{"compound": "rhombohedral Pd3In2S2", "space_group": "R-3m", "method": "r2SCAN", "density of states within about 0.2 eV of the Fermi energy [states/eV per atom]": 0.401}
{"compound": "monoclinic Cu2GeS3", "space_group": "Cc", "system": "(010) plane strained biaxially by +1.5%", "method": "PET-OMat-S (machine-learned potential)", "lowest zone-center optical phonon frequency (negative if imaginary) [1/cm]": 59.74}
{"compound": "trigonal PbRuTeO6", "space_group": "P312", "method": "PBEsol", "elastic stiffness coefficient c44 [GPa]": 41.09, "largest local magnetic moment (spin contribution) [μ_B]": 1.181, "Hill-averaged Poisson ratio": 0.307, "polycrystalline longitudinal elastic wave velocity vl [km/s]": 4.795, "speed of sound (shear waves, polycrystal) [km/s]": 2.530, "Debye temperature from elastic constants [K]": 348.2}
{"compound": "tetragonal MoCu3", "space_group": "P4/mmm", "method": "r2SCAN", "volume [A^3/atom]": 13}
{"compound": "Mg2HfTiO6", "space_group": "R3", "system": "+1.5% uniaxial strain along [0001]", "method": "PBEsol", "strain-induced change in total energy [meV atom⁻¹]": 1.683, "uniaxial stress (tension positive) [GPa]": 3.364}
{"compound": "KYIn2I6", "space_group": "R3", "method": "r2SCAN", "ΔHf [eV/atom]": -1.3}
{"compound": "Ga2Al3P3As2", "space_group": "R3m", "system": "+1% biaxial strain in the (0001) plane", "method": "HSEsol", "theoretical direct band gap [eV]": 2.036}
{"compound": "orthorhombic WP", "system": "(001) plane strained biaxially by +1.5%", "method": "PET-OMAD-S (machine-learned potential)", "remark": "without LO-TO splitting", "highest optical phonon frequency at Γ [1/cm]": 429}
{"compound": "monoclinic RbK2TlI4", "space_group": "P2/m", "method": "HSE06", "Debye temperature from elastic constants [K]": 111.4}
{"compound": "Cs2KRbSeS", "space_group": "I212121", "method": "PBEsol", "ΔHf [eV/atom]": -1.1}
{"compound": "trigonal FrRbAg2Te2", "space_group": "P-3m1", "system": "[11-20]–[1-100] shear strain: +3.38%", "method": "r2SCAN", "remark": "without LO-TO splitting", "highest optical phonon frequency at Γ [1/cm]": 129}
{"compound": "PtS2", "space_group": "R-3m", "system": "-3.6% biaxial strain in the (0001) plane, other dimensions held", "method": "GW (G₀W₀@PBE)", "theoretical bandgap energy [eV]": 0.9, "experiment": "unstrained PtS2 (P-3m1): band gap 0.95 eV"}
{"compound": "rhombohedral KLi2As", "space_group": "R-3m", "method": "LDA", "theoretical bandgap energy [eV]": 0.5}
{"compound": "tetragonal Ga2AlPAs2", "space_group": "I-4m2", "method": "r2SCAN", "remark": "doubtful", "effective mass of electrons [m_0]": 0.33}
{"compound": "hexagonal Ba2Zn2SiAl", "space_group": "P-6m2", "method": "PBEsol+D3", "ΔHf [eV/atom]": -0.2}
{"compound": "monoclinic Sn3O4", "space_group": "P2_1/c", "system": "(100) plane strained biaxially by +2.4%", "method": "rSCAN", "theoretical bandgap energy [eV]": 2.2, "experiment": "Sn3O4 (P21/c): band gap 2.46 eV (powder, nanostructure, UV-vis diffuse reflectance)"}
{"compound": "L12 TiCo3", "system": "(110) plane strained biaxially by +2.4%", "method": "LDA", "density of states within about 0.2 eV of the Fermi energy [states/eV per atom]": 1.405, "Fermi-surface average of vF [10⁵ m/s]": 2.137, "degree of spin polarisation around EF [%]": -52.42, "largest local magnetic moment (spin contribution) [μ_B]": 1.007}
{"compound": "Sr3CaAu", "space_group": "Pm-3m", "method": "rSCAN", "density of states within about 0.2 eV of the Fermi energy [states/eV per atom]": 0.850}
{"compound": "half-Heusler HfPtGe", "space_group": "F-43m", "system": "+3.6% uniaxial strain along [001]", "method": "optB88-vdW", "strain-induced change in total energy [meV atom⁻¹]": 9.175, "uniaxial stress (tension positive) [GPa]": 4.125}
{"compound": "monoclinic Cd3Zn2STe4", "space_group": "Cm", "system": "(010) plane strained biaxially by -2.4%", "method": "HISS", "theoretical bandgap energy [eV]": 2.1}
{"compound": "rhombohedral Ca2CdSeO6", "space_group": "R-3", "method": "PET-OMat-S (machine-learned potential)", "remark": "without LO-TO splitting", "highest optical phonon frequency at Γ [1/cm]": 651}
{"compound": "trigonal Ir2In3", "space_group": "P-3m1", "method": "PET-OMat-S (machine-learned potential)", "volume [A^3/atom]": 20}
{"compound": "trigonal InLaPt2Al2", "space_group": "P-3m1", "method": "rev-vdW-DF2", "ΔHf [eV/atom]": -0.8}
{"compound": "AuCd-type NbPt", "method": "PBEsol+DMFT", "maximum long-time d-shell magnetic moment in the paramagnetic phase [μ_B]": 0.176, "highest instantaneous on-site magnetic moment of the d electrons [μ_B]": 1.744, "quasi-particle mass in units of the bare band mass": 1.127}